Calculated properties

LaYGeN2O2 (space group P3m1, No. 156) | HSE06 | ρ_calc 5.059 g/cc | nearest-neighbor distance averaged over all atoms 2.022 Å | cell length a 3.858 Å | length of lattice vector c 9.179 Å
Pb3CdSe4 (space group P4/mmm, No. 123), under biaxial strain of +1% in the (100) plane | r2SCAN | average volume per atom 28.4 Å3/atom
Ag4Cd2Sn2SOTe6 (space group Cm, No. 8) | MACE-MPA-0 (machine-learned potential) | Hill-averaged shear modulus GH 10.50 GPa | VRH Young's modulus 28.70 GPa | Hill-averaged Poisson ratio 0.367 | longitudinal sound speed in the polycrystalline material 2.937 km/s | S-wave velocity of the polycrystalline material 1.346 km/s | Debye characteristic temperature from elastic data 144.4 K
La4Au3Ag (space group Pmm2) | SevenNet-0 (machine-learned potential) (remark: without LO-TO splitting) | highest optical phonon frequency at Γ 101 cm⁻¹
HfV3Pb2C2 (space group P3m1, No. 156) | MS1 | density of states within about 0.2 eV of the Fermi energy 0.513 states/eV per atom
ScZn2Ga (space group Cmcm, No. 63) | WC | theoretical bandgap 0.00 eV
CeNiMg3Al (space group Cmcm, No. 63) | optB88-vdW+SOC | magnetization M 0.12 μ_B/atom
MgIrSn2 (space group Cmcm) | HSE06 | density of states within about 0.2 eV of the Fermi energy 0.222 states/eV per atom
FeMn3Ni3 (space group R3m, No. 160), +1.6% axial strain in the [0001] direction | MEAM (force field) | average volume per atom 11.8 Å3/atom
tetradymite-type Bi2Te2Se (space group R-3m, No. 166), +3% axial strain in the [11-20] direction | r2SCAN+D3(BJ) | strain energy 5.075 meV per atom | longitudinal stress in uniaxial tension (+) or compression (−) 1.632 GPa
La2Y2In2O (space group I4/mmm, No. 139) | SevenNet-l3i5 (machine-learned potential) | lowest zone-centre optic mode frequency (negative when imaginary) 48.04 cm⁻¹
ZrMn6AlIn3Sn2 (space group P-6m2, No. 187), magnetic moments reversed on every other (0001) plane | r2SCAN | density of states within about 0.4 eV of the Fermi energy 0.759 states/eV per atom | highest spin magnetic moment among all atomic sites 2.908 Bohr magnetons
MgIn2S4 (space group I422, No. 97), pressurized to 4 GPa | PBEsol | average volume per atom 20.5 Å3/atom; vs measured: MgIn2S4 (Fd-3m) at ambient pressure: volume 21.80 Å³/atom (diffraction)
Ga2TeSe4 (space group I4/m, No. 87) | HSE06 | average electron effective mass 0.25 m_e
Ag2SnSSe2 (space group Cmc2_1, No. 36) | PBEsol | E_form -0.20 eV/atom
PtCoNi4 (space group Pmmm, No. 47) | r2SCAN | average volume per atom 11.5 Å3/atom
CaIrAl4Si2 (space group P4/mmm, No. 123) | LDA | density of states within about 0.2 eV of the Fermi energy 0.205 states/eV per atom
TaNi7 (space group Fm-3m, No. 225), -1.5% axial strain in the [110] direction | PBEsol | density of states within about 0.2 eV of the Fermi energy 1.320 states/eV per atom | strain energy 2.252 meV per atom | longitudinal stress in uniaxial tension (+) or compression (−) -4.370 GPa
Ta2FeCo2 (space group Immm) | OFR2 | magnetization M 0.42 μ_B/atom
Ta3WAs4 (space group Cm, No. 8) | MACE-MPA-0 (machine-learned potential) | K0 180 GPa
TiVRh (space group P2/c, No. 13), pressurized to 5 GPa | HSE06 | theoretical bandgap 0.00 eV
Co8Ni (space group I4/mmm, No. 139) | MACE-MPA-0 (machine-learned potential) | elastic constant C44 147.8 GPa | Hill-averaged Poisson ratio 0.278 | longitudinal sound speed in the polycrystalline material 6.322 km/s | S-wave velocity of the polycrystalline material 3.506 km/s | Debye characteristic temperature from elastic data 524.1 K
Mg2Hg6S5Se3 (space group P3m1), +2.4% biaxial strain in the (11-20) plane | r2SCAN | theoretical bandgap 0.00 eV
MnSe (space group P-3m1, No. 164), under biaxial strain of +1% in the (0001) plane | rev-vdW-DF2 | absorption edge at α = 10 μm⁻¹ 1.394 eV | reflectivity R(λ = 589 nm) 33.23 % | real part of the complex refractive index at 589 nm 3.332 | absorption index k at 589 nm 1.093 | real part of the complex refractive index at 193 nm 1.692 | absorption index k at 193 nm 1.499; vs measured: unstrained MnSe (Fm-3m): refractive index 2.83 (extrapolated to infinite wavelength)
ordered Na0.5Li0.5NbTe2 (space group P-3m1, No. 164) | PBEsol | directionally averaged hole effective mass (harmonic mean) 0.907 m_e | Hill-averaged shear modulus GH 33.19 GPa | VRH Young's modulus 82.44 GPa | elastic constant C11 107.5 GPa | elastic constant C12 28.49 GPa
Zr2WCo3AlGe2 (space group Pm, No. 6) | r2SCAN (remark: doubtful) | E_form -0.32 eV/atom
Na3BrI2 (space group P1, No. 1), 50% unlike-species pairs, P1 ordering | PBEsol | energy difference ΔE with respect to the Imm2 ordered configuration 1.633 meV per atom
CsYMnCl6 (space group P-31c, No. 163) | DD-r2SCANH | theoretical bandgap 7.75 eV
Cu2ZnCl4 (space group I-42m) | MACE-MPA-0 (machine-learned potential) (remark: without LO-TO splitting) | highest optical phonon frequency at Γ 263 cm⁻¹
Pd2SnSb (space group Amm2) | PET-OMat-S (machine-learned potential) | K0 98 GPa
CaMn2P2 (space group P-3m1) | N12 | theoretical bandgap 0.00 eV
K3In2Br5 (space group I4/mmm, No. 139), under biaxial strain of -3.6% in the (100) plane | PBEsol | average volume per atom 33.4 Å3/atom